DFT results

| formula | symmetry | system | experiment | functional | remark | result |
|---|---|---|---|---|---|---|
| pyrite-type ruthenium disulfide | Pa-3 | at 6 GPa | RuS2 (Pa-3) at ambient pressure: smallest direct gap 1.85 eV | GW (G0W0@PBEsol) | - | calculated minimum vertical band gap 0.907 eV |
| cubic Laves phase Au2Na | - | - | - | MACE-MPA-0 (machine-learned potential) | - | lowest optical phonon frequency at Γ (imaginary shown as negative) 48.37 1/cm |
| SnGe | P3m1 | - | - | r2SCAN | - | ΔH_f 0.09 eV atom⁻¹ |
| W2MoS3Se3 | - | sheet | - | HSE06@PBE | - | calculated energy gap 2.34 eV |
| GaAlN2 | P3m1 | - | - | PBE | - | mean atomic volume 11.3 Å³ per atom |
| InAl3PAs3 | Cm | - | - | MACE-MPA-0 (machine-learned potential) | - | ΔH_f -0.44 eV atom⁻¹ |
| WMoSe4 | - | sheet | - | HSE06 | doubtful: the k-points may have missed a band edge, or a crossing of bands | calculated minimum vertical band gap 0.485 eV |
| NaWO2 | R-3m | - | - | PBEsol | - | density of electronic states g(E) within roughly 0.2 eV on either side of the Fermi level 0.213 states/eV per atom; average band velocity magnitude at E_F 7.109 10⁵ m/s |
| GeSb2Se4 | R-3m | - | - | LDA | - | density of electronic states g(E) within roughly 0.2 eV on either side of the Fermi level 0.236 states/eV per atom |
| AlIn2Ga3N6 | Cm | +1% uniaxial strain along [100] | - | LDA | - | effective mass of electrons 0.15 m_0 |
| Y2ScAlN4 | P2/m | at 6 GPa | - | r2SCAN | - | mean atomic volume 11.9 Å³ per atom |
| HfWN2 | P-3m1 | - | - | AM05 | - | density of electronic states g(E) within roughly 0.2 eV on either side of the Fermi level 0.224 states/eV per atom |
| SnSi2O6 | C2 | -0.75% biaxial strain in the (001) plane | - | PBEsol | - | calculated minimum vertical band gap 3.534 eV |
| Cd2ZnCl6 | - | isolated sheet, on the lattice of Mg2ZnCl6 | - | PBEsol | - | electron affinity (EA) 3.75 eV |
| MnFe6Pt | P4/mmm | - | - | PBE | - | magnetic moment per atom 2.09 Bohr magnetons per atom |
| CsCu2I3 | Cmcm | - | - | PBE | - | lowest optical phonon frequency at Γ (imaginary shown as negative) -31.98 1/cm |
| LaAg2In | Fm-3m | +0.75% biaxial strain in the (110) plane | - | LAK | - | density of electronic states g(E) within roughly 0.2 eV on either side of the Fermi level 0.338 states/eV per atom; average band velocity magnitude at E_F 6.678 10⁵ m/s |
| calcium fluoride | P42/mnm | - | CaF2 (fluorite, Fm-3m): highest zone-centre phonon 320 cm⁻¹ (Raman spectroscopy) | PBE | without LO-TO splitting | highest phonon wavenumber at q = 0 (without LO–TO splitting) 413 1/cm |
| MgPbZn2Te4 | P-4m2 | - | - | PBE+D3 | - | mean atomic volume 33.8 Å³ per atom |
| Hf2SnS6 | P-3m1 | - | - | HSE06@PBE | - | calculated minimum vertical band gap 2.502 eV |
| Hf2ZrS6 | - | isolated sheet, +0.75% biaxial strain in its plane | - | GLLB-SC | - | hole eff. mass (directional harmonic avg.) 0.304 m_0 |
| K3ClBr2 | P-6m2 | - | - | HSE06@PBE | - | calculated minimum vertical band gap 5.606 eV |
| InBN2 | P-4m2 | - | - | PBE | without LO-TO splitting | highest phonon wavenumber at q = 0 (without LO–TO splitting) 865 1/cm |
| PdTaVS6 | - | isolated sheet | - | HSE06 | - | calculated energy gap 0.00 eV |
| TiTaVSi6 | P2 | +2% uniaxial strain along [010] | - | PET-MAD-S 1.6 (machine-learned potential) | - | mean atomic volume 13.7 Å³ per atom |
| hexagonal diamond silicon | - | - | optical gap 1.2 eV (4H, single crystal) | HSE06 | - | calculated energy gap 1.13 eV |
| ZnCdGeSiO6 | R3 | - | - | r2SCAN+rVV10 | - | calculated minimum vertical band gap 3.335 eV |
| GaB2N2P | P3m1 | on the lattice of AlB2N2P | - | PBEsol | - | average distance from each atom to its closest neighbor 1.732 Å; Ga-site bond length averaged over the 4 nearest neighbours 1.882 Å |
| La2FeAlO6 | R-3 | - | - | HSE06 | - | maximum spin magnetic moment on a single atom 2.787 μB |
| boron antimonide | P-6m2 | - | - | rev-vdW-DF2 | - | modulus of rigidity (Hill average) 28.86 GPa; E_Hill 72.07 GPa; second-order elastic constant C11 246.3 GPa; second-order elastic constant C12 87.40 GPa; second-order elastic constant C13 0.89 GPa; second-order elastic constant C33 20.91 GPa |
| Hf6BSnSi | P-6 | - | - | PET-OMat-S (machine-learned potential) | - | modulus of rigidity (Hill average) 68.81 GPa; E_Hill 174.9 GPa; second-order elastic constant C11 206.3 GPa; second-order elastic constant C12 74.16 GPa; second-order elastic constant C13 97.90 GPa; second-order elastic constant C33 191.2 GPa |
| yttrium tantalate | P-4m2 | at 4.5 GPa | YTaO4 (phase not stated) at ambient pressure: density 7.5 g/cm³ (Nb-activated phosphor) | PBEsol | - | cell length a 3.535 Å; lattice parameter c 5.276 Å; density 8.406 g/cc; average distance from each atom to its closest neighbor 2.095 Å; Y-site bond length averaged over the 8 nearest neighbours 2.295 Å |